According to DFT (r2SCAN), Co2Ru(100) surface (#12) (9.0 Å thick film) (remark: doubtful) has a workfunction of 4.41 eV. At the DFT-PBEsol level, the (110) surface plane of NbP (niobium phosphide) (#109) (8.2 Å thick film) shows a workfunction of 4.01 eV. According to DFT-PBE, a (0001) surface slab of WSi2 (tungsten disilicide) (around 9 angstroms thick, outermost tungsten swapped out for molybdenum) has a workfunction of 4.18 eV. At the DFT-PBE level, the (110) surface of FeAl (Pm-3m) (8.1 Å film) shows a workfunction of 4.57 eV. According to DFT-PBEsol, FeB-type titanium monosilicide(010) surface (7.2 Å thick film) has a workfunction of 4.01 eV. At the DFT-PBEsol level, the (001) surface plane of TiN (titanium mononitride) (14.7 Å thick film) shows a workfunction of 2.93 eV. In the lab, TiN (Fm-3m) shows a work function of 3.74 eV (approximate value). According to optB88-vdW, ordered Hf0.5Zr0.5N(11-20) surface (#187) (7.9 Å thick film) has a workfunction of 4.01 eV. At the DFT-PBE level, B2 RhY(110) surface (#221) (4.8 Å thick film) shows a workfunction of 3.37 eV. At the DFT (r2SCAN) level, a (010) surface slab of ordered Hf0.5Zr0.5Si (around 11 Å in thickness, indices relative to the ordered structure's axes) shows a workfunction of 3.90 eV. At the DFT-PBEsol level, epsilon-InAu3(100) surface (9.4 Å thick film) shows a workfunction of 4.93 eV. At the DFT-PBEsol level, Ni3CoB2(110) surface (#42) (7.3 Å thick film) shows a workfunction of 4.63 eV. At the PBE+D3(BJ) level, SnSi4C3Ge2(11-20) surface (#156) (6.9 Å thick film) shows a workfunction of 4.37 eV. According to DFT-PBEsol, the (11-20) surface of FePd (R-3m) (8.0 Å film) has a workfunction of 4.55 eV. According to DFT-PBE, Bi substituting for W (site 1 of 2) in a sheet of MoW2S6 (25% Bi-doped) has a workfunction of 5.55 eV. At the DFT-PBEsol level, a two-dimensional crystal of 1T-PtSSe (layer count 4) (remark: doubtful) shows a workfunction of 5.60 eV. At the DFT (LDA) level, a two-dimensional crystal of 1T-iron(II) chloride (1 ML) shows a workfunction of 5.35 eV. At the r²SCAN+SOC level, a (010) surface slab of Al5Mg (t_film ≈ 7 Å, surface ∥ parent {110}_cubic, outermost Al → Zn) shows a workfunction of 3.94 eV. At the DFT (r2SCAN) level, the (100) surface of Ti2Mo5 (C2/m) (9.8 Å film) shows a workfunction of 3.79 eV. According to DFT (r2SCAN), L12 Pt3Mn(111) surface (4.5 Å thick film) has a workfunction of 5.13 eV. At the DFT-PBE level, a two-dimensional crystal of RhAsI (#156) (layer count 3) (remark: doubtful) shows a workfunction of 4.52 eV. At the DFT (LDA) level, the (001) surface of Ni3Ga2Sb2 (C2/m) (15.4 Å film) shows a workfunction of 4.32 eV. At the DFT (LDA) level, a two-dimensional crystal of YLaC2I2 (#8) (1 ML) (remark: doubtful) shows a workfunction of 4.78 eV. At the WC level, the (11-20) surface of kotulskite (PdTe) (P63/mmc) (10.5 Å film) shows a workfunction of 4.75 eV. At the DFT-PBEsol level, the (11-20) surface of TaNbC2 (P-6m2) (6.1 Å film) shows a workfunction of 3.84 eV. According to DFT-PBEsol, Fe2AsI(11-20) surface (#187) (3.7 Å thick film) has a workfunction of 4.25 eV. According to DFT-PBEsol, the (010) surface plane of NiSb2 (nickel diantimonide) (#58) (15.9 Å thick film) has a workfunction of 4.53 eV. According to PBE+D3(BJ), α-calcium(110) surface (5.8 Å thick film) has a workfunction of 2.82 eV. Experiment gives Ca (Fm-3m) a work function of 2.87 eV. At the RPBE level, NbTiO4(100) surface (#119) (5.9 Å thick film) shows a workfunction of 3.44 eV. According to DFT-PBE, the (111) surface of L12 MnNi3 (Pm-3m) (8.2 Å film) has a workfunction of 4.74 eV. At the DFT-PBE level, a two-dimensional crystal of Mo3TaSe5S3 (remark: doubtful) shows a workfunction of 5.45 eV. At the PBE+D3 level, a two-dimensional crystal of ordered Si0.5Ge0.5SSe (remark: doubtful: the k-mesh, or the interpolation on it, may be too coarse) shows a workfunction of 5.42 eV. According to DFT-PBE, the (111) surface plane of Au (gold) (#229) (3.7 Å thick film) has a workfunction of 5.03 eV. As measured, Au (Fm-3m) has a work function of 5.31 eV ((111) face).